Q: What does PET-MAD-S 1.6 (machine-learned potential) give for trigonal Si2CGe (space group P3m1, No. 156)?
A: The atomic volume is 15.1 Å^3/atom.

Q: What does DFT (PBE) give for Al3As2Sb (space group I-4m2)?
A: The atomic volume is 26.0 Å^3/atom.

Q: What does DFT (r2SCAN) give for monoclinic Na5ReO6 (space group C2/m, No. 12)?
A: The atomic volume is 11.8 Å^3/atom.
In the lab, it shows a volume of 10.83 Å³/atom (diffraction).

Q: What does vdW-DF give for rock-salt LaSe (space group Fm-3m, No. 225)?
A: The atomic volume is 30.2 Å^3/atom.
Experimentally, it has a volume of 27.82 Å³/atom (diffraction).

Task: estimate the PBE+D3(BJ) result for rhombohedral ordered Al0.875Ga0.125Te0.5Se0.5 (space group R3m, No. 160).
Answer: atomic volume 27.3 Å^3/atom

Task: estimate the SevenNet-0 (machine-learned potential) result for rhombohedral Fe3Co2 (space group R-3m, No. 166).
Answer: atomic volume 11.3 Å^3/atom

Q: What does DFT (PBE) give for K2PbPBr (space group Cmmm) (remark: doubtful: the k-mesh, or the interpolation on it, may be too coarse)?
A: The atomic volume is 36.8 Å^3/atom.

Q: What does SevenNet-l3i5 (machine-learned potential) give for Mg3Zn2O5 (space group C2/m)?
A: The atomic volume is 9.9 Å^3/atom.

Q: What does DFT (PBEsol) give for AlGaP2O8 (space group C2)?
A: The atomic volume is 14.7 Å^3/atom.

Task: estimate the DFT (PBE) result for ullmannite-type PdSbS.
Answer: atomic volume 20.5 Å^3/atom

Task: estimate the DFT (PBEsol) result for orthorhombic AuHgTeI (space group Pmma, No. 51).
Answer: atomic volume 32.3 Å^3/atom

Task: estimate the PET-OMAD-S (machine-learned potential) result for cubic SnPb3S4 (space group Pm-3m, No. 221).
Answer: atomic volume 25.2 Å^3/atom

Q: What does DFT (PBEsol) give for Nb2SC MAX phase?
A: The atomic volume is 13.3 Å^3/atom.

Q: What does DFT (PBEsol) give for rhombohedral CuInSe2 (space group R3m, No. 160)?
A: The atomic volume is 24.0 Å^3/atom.
Experiment gives CuInSe2 (I-42d) a volume of 24.30 Å³/atom (293 K, diffraction).

Task: estimate the PET-OMAD-S (machine-learned potential) result for cubic Ti3Sn (space group Pm-3m, No. 221).
Answer: atomic volume 17.4 Å^3/atom

Q: What does MACE-MPA-0 (machine-learned potential) give for NaMgP (space group Cmc21)?
A: The atomic volume is 24.9 Å^3/atom.

Task: estimate the SevenNet-l3i5 (machine-learned potential) result for monoclinic TaNbTiVO8 (space group Cm, No. 8).
Answer: atomic volume 13.5 Å^3/atom

Q: What does DFT (PBE) give for orthorhombic NbW (space group Cmmm, No. 65)?
A: The atomic volume is 16.9 Å^3/atom.

Task: estimate the DFT (PBE) result for monoclinic TiMo2NiGe8 (space group Pm, No. 6).
Answer: atomic volume 16.2 Å^3/atom

Q: What does DFT (r2SCAN) give for monoclinic Ba2SrCa15 (space group C2/m, No. 12)?
A: The atomic volume is 46.0 Å^3/atom.

Q: What does DFT-LDA give for cubic ordered InAs0.25P0.75 (space group P-43m, No. 215)?
A: The atomic volume is 25.4 Å^3/atom.

Task: estimate the DFT (PBEsol) result for ceria (CeO2) (space group Fm-3m).
Answer: atomic volume 13.1 Å^3/atom
As measured, CeO2 (Fm-3m) has a volume of 13.18 Å³/atom (298 K, diffraction).

Q: What does PET-OMAD-S (machine-learned potential) give for tetragonal TaNbW2CN3 (space group P4mm, No. 99)?
A: The atomic volume is 10.4 Å^3/atom.

Task: estimate the DFT (PBE) result for YGaO3 (space group I4/mcm).
Answer: atomic volume 11.3 Å^3/atom

Task: estimate the PET-MAD-S 1.6 (machine-learned potential) result for tetragonal Rb2CdI2Cl2 (space group I4/mmm, No. 139).
Answer: atomic volume 36.3 Å^3/atom

Task: estimate the DFT (PBEsol) result for cubic Cs2NiF6 (space group Fm-3m, No. 225).
Answer: atomic volume 19.1 Å^3/atom

Task: estimate the PET-OMAD-S (machine-learned potential) result for rhombohedral ordered PbS0.5Se0.25Te0.25 (space group R3m, No. 160).
Answer: atomic volume 28.2 Å^3/atom

Q: What does MACE-MPA-0+D3(BJ) (machine-learned potential) give for orthorhombic ZrGeSi4O12 (space group C222, No. 21)?
A: The atomic volume is 15.9 Å^3/atom.

Q: What does DFT (PBEsol) give for Cs3AgCl4 (space group Pm-3m)?
A: The atomic volume is 36.2 Å^3/atom.

Q: What does DFT (r2SCAN) give for cubic ordered Na0.75Li0.25Cl (space group Pm-3m, No. 221)?
A: The atomic volume is 20.6 Å^3/atom.

Task: estimate the PET-OMat-S (machine-learned potential) result for orthorhombic CdSbS2Cl (space group Pnma, No. 62).
Answer: atomic volume 24.7 Å^3/atom
Experiment gives CdSbS2Cl (Pnma) a volume of 23.80 Å³/atom (293 K, diffraction).

Task: estimate the MACE-MPA-0 (machine-learned potential) result for monoclinic Mn2Fe3 (space group C2/m, No. 12).
Answer: atomic volume 11.1 Å^3/atom